{"compound": "lithium cadmium chloride Li₂CdCl₄", "space_group": "Imma", "system": "(121)-oriented surface", "method": "r2SCAN", "surface formation energy [J/m²]": 0.28}
{"compound": "mu-Fe₇Nb₆", "system": "(0001)-oriented surface", "method": "r2SCAN", "surface formation energy [J/m²]": 2.68}
{"compound": "GeO₂Sc₂", "space_group": "I4/mmm", "method": "r²SCAN+rVV10, for the best-conducting or the mean polarisation", "energy of the first plasmon for the polarisation of highest conductivity or averaged over polarisations [eV]": 2.20}
{"compound": "barium monoferrite", "space_group": "P6₃", "method": "r2SCAN", "remark": "with a line 92% as strong at 655 cm⁻¹", "wavenumber of the most intense infrared absorption band [cm⁻¹]": 617}
{"compound": "Ce₂MgCu₂ intermetallic", "space_group": "P4/mbm", "method": "r2SCAN", "remark": "the magnetic order is undecided", "maximum magnetic moment on an individual atom [μ_B]": 0.97, "magnetization [T]": 0.00, "absolute spin polarisation at the Fermi level [%]": 0.00}
{"compound": "Nb2Te2Se", "space_group": "C2/m", "method": "r²SCAN+rVV10", "modulus of rigidity (G) [GPa]": 45, "Young's modulus E [GPa]": 111}
{"compound": "LiSc₃Rh₄ intermetallic", "space_group": "R-3m", "system": "(02-21)-oriented surface", "method": "r2SCAN", "electron work function [eV]": 3.55}
{"compound": "pseudobrookite magnesium dititanate", "method": "r2SCAN", "κ_L along a at 300 K (BTE, r2SCAN) [W/m-K]": 10.85, "b-axis lattice thermal conductivity at 300 K from the Boltzmann transport equation with r2SCAN [W/m-K]": 9.21, "lattice contribution to the c-axis thermal conductivity at 300 K from Boltzmann transport theory at the r2SCAN level [W/m-K]": 9.62, "phonon mean free path at which the normalized cumulative κ_L reaches 0.5 (BTE with r2SCAN, T = 300 K) [nm]": 65.8, "isotopically pure average lattice thermal conductivity at 300 K (r2SCAN, BTE) [W/m-K]": 9.93, "τ_4ph⁻¹/τ_tot⁻¹ for heat-carrying modes (r2SCAN-BTE, T = 300 K) [%]": 7.6}
{"compound": "Be4Te3Se", "space_group": "I-42m", "system": "temperature: 300, mass of: Se, mass: 127.6", "method": "Boltzmann equation in r²SCAN+rVV10, with Se's mass set to 127.6", "Tr(κ_ph)/3 at T = 300 K from the phonon Boltzmann equation at the r2SCAN level, with one atomic species assigned a different mass [W/m-K]": 57.36, "maximum directional κ_L at 300 K from the r2SCAN phonon Boltzmann transport equation with one element's mass modified [W/m-K]": 59.01, "r2SCAN BTE phonon thermal conductivity κ_ph in the direction of poorest heat conduction at 300 K, with one element assigned a different mass [W/m-K]": 54.06, "ratio of maximum to minimum directional lattice thermal conductivity at 300 K from the Boltzmann transport equation with r2SCAN and an altered atomic mass for one element": 1.09, "isotopically pure average lattice thermal conductivity at 300 K (r2SCAN, BTE, one element's mass changed) [W/m-K]": 94.86, "mean relative phonon linewidth at 300 K (BTE, r2SCAN, one element's mass changed) [%]": 0.27}
{"compound": "indium gallium oxide InGa₃O₆", "space_group": "Cm", "method": "r²SCANh", "cell volume per atom [Å^3/atom]": 11.6}
{"compound": "Ga₄SSb₂Sn", "space_group": "I-42m", "method": "r²SCAN+rVV10", "κ_L along a at 300 K (BTE, r2SCAN) [W/m-K]": 9.90, "b-axis lattice thermal conductivity at 300 K from the Boltzmann transport equation with r2SCAN [W/m-K]": 9.90, "lattice contribution to the c-axis thermal conductivity at 300 K from Boltzmann transport theory at the r2SCAN level [W/m-K]": 7.88, "phonon mean free path at which the normalized cumulative κ_L reaches 0.5 (BTE with r2SCAN, T = 300 K) [nm]": 147.1, "isotopically pure average lattice thermal conductivity at 300 K (r2SCAN, BTE) [W/m-K]": 9.35, "Γ_4ph/Γ_total of heat-carrying phonons (r2SCAN+vdW, 300 K) [%]": 11}
{"compound": "GaTa3O9", "space_group": "Pmc21", "method": "TASK", "calculated E_g^dir − E_g (TASK) [eV]": 0.04}
{"compound": "tetragonal barium dioxide", "space_group": "I4/mmm", "method": "r²SCAN0", "cell volume per atom [Å^3/atom]": 16.4, "observed": "volume = 16.52 Å³/atom (diffraction)"}
{"compound": "distorted infinite-layer CaFeO₂", "system": "start: r²SCAN", "method": "DFT (r²SCAN)", "r²SCAN bandgap before the G₀W₀ correction [eV]": 1.08}
{"compound": "calcium palladium aluminum silicide CaPdAlSi₂", "space_group": "I-4m2", "method": "r2SCAN", "enthalpy of formation [eV/atom]": -0.66}
{"compound": "Ga₂Mg₂S₃Se₂", "space_group": "P-3m1", "method": "r²SCAN+rVV10", "net spin moment [μB per atom]": 0.00}
{"compound": "Ag₂CdS₂Se₂Si", "space_group": "C2", "method": "r2SCAN", "modulus of rigidity (G) [GPa]": 16, "Young's modulus E [GPa]": 43}
{"compound": "BaGe₂P₂", "space_group": "P4₂mc", "method": "Boltzmann equation in r²SCAN", "fraction of the phonon thermal conductivity carried by interband tunneling at 300 K (r2SCAN BTE) [%]": 6.55, "r2SCAN anisotropy ratio (max/min) of the lattice thermal conductivity κ_L at 300 K": 1.01, "lattice thermal conductivity along the least conductive direction at 300 K (r2SCAN) [W/m-K]": 2.26, "mean relative phonon linewidth at 300 K (r2SCAN) [%]": 1.8, "average lattice thermal conductivity at 300 K from the Boltzmann transport equation with r2SCAN [W/m-K]": 2.26}
{"compound": "NaTeF5", "space_group": "Pnma", "method": "r²SCAN+rVV10", "net spin moment [μB per atom]": 0.00}
{"compound": "gallium aluminum nitride GaAlN₂", "space_group": "Pna2₁", "method": "G0W0 with spin-orbit coupling", "calculated band gap [eV]": 4.89}
{"compound": "PmAg3Te3", "space_group": "R-3", "method": "r²SCAN, on the structure from HSE06, of the electrons alone, at long wavelengths", "r2SCAN refractive index": 3.182, "birefringence Δn (r2SCAN)": 0.149}
{"compound": "double perovskite barium indium niobate", "method": "r²SCANh", "net spin moment [μB per atom]": 0.00}
{"compound": "BGe₂V₅", "space_group": "I4/mcm", "system": "(100)-oriented surface", "method": "r2SCAN", "electron work function [eV]": 4.62}
{"compound": "rubidium cerium copper selenide RbCeCuSe₃", "space_group": "Cmcm", "method": "r²SCAN+rVV10", "theoretical density [g/cm^3]": 5.29, "decomposition energy ΔE_d (compound minus competing phases) [meV atom⁻¹]": -52, "energy of cohesion [eV/atom]": 4.38}
{"compound": "rubidium metatitanate", "space_group": "Cmce", "method": "r2SCAN", "theoretical density [g/cm^3]": 3.71, "decomposition energy ΔE_d (compound minus competing phases) [meV atom⁻¹]": 6, "energy of cohesion [eV/atom]": 5.07}
{"compound": "CsO₈P₃", "space_group": "P-1", "system": "element: P, site: P3", "method": "the Bethe-Salpeter equation for an X-ray absorption spectrum (on r²SCAN's bands)", "remark": "at one of P's 3 sites", "X-ray absorption cross section at the first maximum of the phosphorus K edge from the Bethe–Salpeter equation [Mb]": 0.70}
{"compound": "CaCu5-type lanthanum pentanickel", "space_group": "P6/mmm", "method": "r2SCAN", "second-largest principal plasma energy ħω_p as a fraction of the largest": 0.82, "flat-surface solar absorptance [%]": 37, "visible light transmittance of a film 10 nm thick [%]": 20, "LSPR quality factor −ε′/ε″ (λ = 633 nm)": 0.28, "reflectance R at λ = 633 nm [%]": 64, "polarised reflectance contrast ΔR at 633 nm [points]": 4}
{"compound": "lanthanum tritelluride", "space_group": "Cmcm", "method": "r2SCAN", "net spin moment [μB per atom]": 0.00}
{"compound": "yttrium zirconium oxide Y₄Zr₃O₁₂", "space_group": "P-1", "method": "r2SCAN", "calculated band gap [eV]": 4.71}
{"compound": "Ag₂AsCuO₄", "space_group": "P1", "method": "r²SCAN with independent particles and HSE06's gap, at long wavelengths", "long-wavelength birefringence in the independent-particle approximation": 0.165, "static refractive index in the independent-particle approximation": 2.36}
{"compound": "zinc beryllium telluride ZnBeTe₂", "space_group": "P-4m2", "method": "an optimally tuned hybrid with spin-orbit coupling", "calculated band gap [eV]": 2.65}
{"compound": "praseodymium disilicide", "space_group": "I4₁/amd", "method": "r2SCAN", "modulus of rigidity (G) [GPa]": 34.1, "Young's modulus E [GPa]": 90.2}